Crystal  Symmetry  Case  Functional  Remark  Result  measured
CaF2  Fm-3m  -0.75% uniaxial strain along [110]  WC  -  mean atomic volume 13.3 A^3/atom  unstrained CaF2 (Fm-3m): volume 13.59 Å³/atom (298 K, diffraction)
GaLu$_2$Te  R$\bar{3}$m, rhombohedral  -  PET-MAD-S 1.6 (machine-learned potential)  -  mean atomic volume 26.0 A^3/atom  -
NbFe2In  Fm-3m  +1% biaxial strain in the (110) plane  HSE06  -  ρ$_{calc}$ 9.363 g/cm3; average nearest-neighbor distance ⟨d$_{NN}$⟩ 2.624 Å; minimum first-shell coordination distance d$_{min}$ of Nb 2.623 Å; longest Nb bond length in the first coordination shell 2.657 Å; strain component in the direction normal to (110) -0.593 %  -
AgCoBa$_2$C  P4/mmm, tetragonal  at p = 3 GPa  r2SCAN  -  cell parameter a 5.741 Å; c 3.594 Å; ρ$_{calc}$ 6.357 g/cm3; average nearest-neighbor distance ⟨d$_{NN}$⟩ 2.544 Å; minimum first-shell coordination distance d$_{min}$ of Co 1.797 Å; longest Co bond length in the first coordination shell 1.797 Å  -
GaNaSe$_2$  P$\bar{3}$m1, trigonal  -  PBEsol  -  mean atomic volume 21.4 A^3/atom  -
Bi$_3$Li$_{12}$Sb  Pm$\bar{3}$m, cubic  -  PBEsol+D3(BJ)  doubtful: it includes the strain energy of another functional's geometry  formation energy per atom -0.63 eV atom⁻¹  -
ZrInSe  P4/nmm  -  WC  -  density of states N(E) averaged over approximately E$_F$ ± 0.2 eV 0.528 states/eV per atom  -
InScCu2O2Te2  P4mm  -  HSEsol  -  lowest zone-center optical phonon frequency (negative if imaginary) 21.14 cm^-1  -
BeNaAgSiSe4  I-4  -0.8% uniaxial strain along [110]  HSE06  -  calculated bandgap 2.62 eV  -
ZnCd$_3$STe$_3$  R3m, rhombohedral  -  PET-OMat-S+D3(BJ) (machine-learned potential)  -  Hill shear modulus 14.75 GPa; E$_{VRH}$ 39.88 GPa; single-crystal elastic constant C11 68.31 GPa; single-crystal elastic constant C12 33.54 GPa; single-crystal elastic constant C13 30.51 GPa; single-crystal elastic constant C33 78.60 GPa  -
LaZnGe3  I-4m2  -  PBEsol  -  density of states N(E) averaged over approximately E$_F$ ± 0.2 eV 0.425 states/eV per atom; single-crystal elastic constant C11 78.24 GPa; single-crystal elastic constant C12 70.76 GPa; single-crystal elastic constant C13 66.74 GPa; single-crystal elastic constant C33 91.89 GPa; single-crystal elastic constant C44 -4.54 GPa  -
Li$_{2}$AuCoO$_{4}$  Pm  -  PBEsol  -  ρ$_{calc}$ 6.022 g/cm3; average nearest-neighbor distance ⟨d$_{NN}$⟩ 1.906 Å; cell parameter a 3.235 Å; unit-cell parameter b 5.545 Å; c 5.379 Å; conventional unit cell angle β 107.5 degrees  -
CdCaSrBa$_2$  P4/mmm, tetragonal  -  PET-OMat-S (machine-learned potential)  -  mean atomic volume 55.0 A^3/atom  -
antifluorite Mg$_2$C  -  (001) biaxial strain, ε$_∥$ = +3%, ε$_⊥$ = 0  r2SCAN  -  strain energy E$_s$ 20.78 meV/atom; mean in-plane normal stress in the tension-positive convention 7.843 GPa  -
InNiRhMg  F$\bar{4}$3m, cubic  -  HSE06  -  lowest zone-center optical phonon frequency (negative if imaginary) 149.9 cm^-1  -
SrCaNi2Zn  Imm2  -  PBEsol+DMFT  -  max. long-lived d moment (PM state) 0.047 μ_B; largest instantaneous d-shell magnetic moment 0.879 μ_B; quasiparticle mass enhancement factor m*/m$_b$ 1.163  -
Mo$_4$V  R$\bar{3}$m, rhombohedral  -  r2SCAN  -  phonon-induced electrical resistivity parallel to the basal plane at 300 K 5.442 micro-ohm cm; c-axis resistivity due to electron-phonon scattering at 300 K 5.565 micro-ohm cm; λ$_{ep}$ 0.275; electron mean free path (EMFP) at 300 K 15.55 nm  -
AlInSb$_2$  R3m, rhombohedral  ε_[11$\bar{2}$0] = -0.8%, uniaxial  PET-OMAD-S (machine-learned potential)  -  strain energy E$_s$ 0.407 meV/atom; uniaxial tensile stress (negative in compression) -0.506 GPa  -
Mg4HgSSe4  R3m  -  PBEsol  -  mean atomic volume 25.9 A^3/atom  -
PdHfSi  Pnma, orthorhombic  -  r2SCAN  -  mean atomic volume 16.0 A^3/atom  volume 16.05 Å³/atom (diffraction)
PdSrH$_6$  R$\bar{3}$m, rhombohedral  ε_[0001] = -1.5%, uniaxial  r2SCAN  -  lowest zone-center optical phonon frequency (negative if imaginary) 89.53 cm^-1; average ε$_∞$ 4.891; n$_{avg}$ (long-wavelength limit, mean over directions) 2.212; linear birefringence (e-ray index minus o-ray index) 0.059  -
Cu$_4$CaP$_2$  R$\bar{3}$m, rhombohedral  -  r2SCAN  without LO-TO splitting  highest phonon wavenumber at q = 0 (without LO–TO splitting) 290 cm^-1  -
ZnAuHf$_4$N$_2$  P$\bar{6}$m2, hexagonal  -  HISS+SOC  doubtful: the k-mesh, or the interpolation on it, may be too coarse  density of states N(E) averaged over approximately E$_F$ ± 0.2 eV 0.301 states/eV per atom  -
Y$_2$Ge$_2$O$_7$  C2/m, monoclinic  under biaxial strain of +2% in the (001) plane  DD-RSH-CAM  -  calculated E$_g$^dir 7.761 eV  -